Q: What does DFT-PBE give for AlN in Fm-3m (-2% biaxial strain in the (001) plane) (remark: without LO-TO splitting)?
A: The ω_max(Γ) is 523 1/cm.
In the lab, AlN (F-43m) shows a highest zone-centre phonon of 646 cm⁻¹ (film, infrared spectroscopic ellipsometry).

Q: What does DFT-PBEsol give for CuKH2O2 in C2 (remark: doubtful)?
A: The b lattice parameter is 6.030 Å, the minimum first-shell distance around H is 0.994 Å and the longest H bond length in the first coordination shell is 0.994 Å.

Task: estimate the PBE+D3(BJ) result for ordered GaSe0.75S0.25 in P3m1 (ε_biax = -3.6% in the (0001) plane).
Answer: a-axis lattice constant 3.595 Å, c 16.05 Å, crystal density 5.064 g/cc, mean NN distance 2.407 Å, minimum first-shell distance around Ga 2.344 Å and longest Ga bond length in the first coordination shell 2.440 Å

Task: estimate the r²SCAN+rVV10 result for ordered Sn0.5Ge0.5 in F-43m.
Answer: calculated bandgap energy 0.0 eV

Task: estimate the DFT (LDA) result for Sc2YN3 in C2/m (under uniaxial strain of -1.5% in the [010] direction).
Answer: longest Sc bond length in the first coordination shell 2.295 Å and average Poisson strain 0.314 %

Task: estimate the PET-OMAD-S (machine-learned potential) result for zincblende AlP (sheared by +1.12% between the [110] and [001] axes).
Answer: strain energy per atom 0.478 meV per atom and shear stress 0.646 GPa

Task: estimate the B3LYP result for LuYLa2O6 in P3m1 (under biaxial strain of -3% in the (0001) plane, other dimensions fixed).
Answer: calculated bandgap energy 5.4 eV

Q: What does DFT-PBE give for ordered InP0.5Sb0.5 in C222?
A: The heat of formation is 0.1 eV per atom.

Q: What does DFT-PBEsol give for K4PtPd in R-3m?
A: The heat of formation is 0.2 eV per atom.

Task: estimate the CHGNet 0.3.0 (machine-learned potential) result for pre-perovskite TiPbO3 (ε_biax = +3% in the (001) plane).
Answer: cell volume per atom 16 Å³/atom
Experimentally, unstrained TiPbO3 (I4/m) has a volume of 14.65 Å³/atom (293 K, diffraction).

Q: What does DFT-PBEsol give for CrAgSeTe in R3m?
A: The average DOS within approximately ±0.2 eV of the Fermi level is 0.436 states/eV per atom, the mean carrier speed at the Fermi energy is 3.681 10⁵ m/s, the spin polarization ratio near the Fermi energy is 97.12 % and the largest single-site spin moment (m_max) is 3.093 μ_B.

Q: What does rSCAN give for WHfN2 in P-6m2 (P-6m2-type order, 25% pairs of dissimilar atoms)?
A: The calculated bandgap energy is 0.0 eV.

Task: estimate the PET-OMAD-S+D3(BJ) (machine-learned potential) result for ZrSi3O8 in P-4m2 (under biaxial strain of +3% in the (001) plane, other dimensions fixed).
Answer: strain energy per atom 26.59 meV per atom and mean in-plane normal stress in the tension-positive convention 6.772 GPa

Task: estimate the SCAN result for SnLiMg in F-43m (under uniaxial strain of +2% in the [111] direction).
Answer: cell volume per atom 22 Å³/atom

Q: What does DFT (r2SCAN) give for MnK3Ge2O7 in C2/c?
A: The net magnetization is 0.3 Bohr magnetons per atom.

Task: estimate the DFT-PBE result for ordered Mg0.25Cd0.25Zn0.5O in R3m.
Answer: a-axis lattice constant 3.339 Å, c 33.31 Å, crystal density 5.133 g/cc, mean NN distance 2.014 Å, minimum first-shell distance around Mg 1.966 Å and longest Mg bond length in the first coordination shell 2.021 Å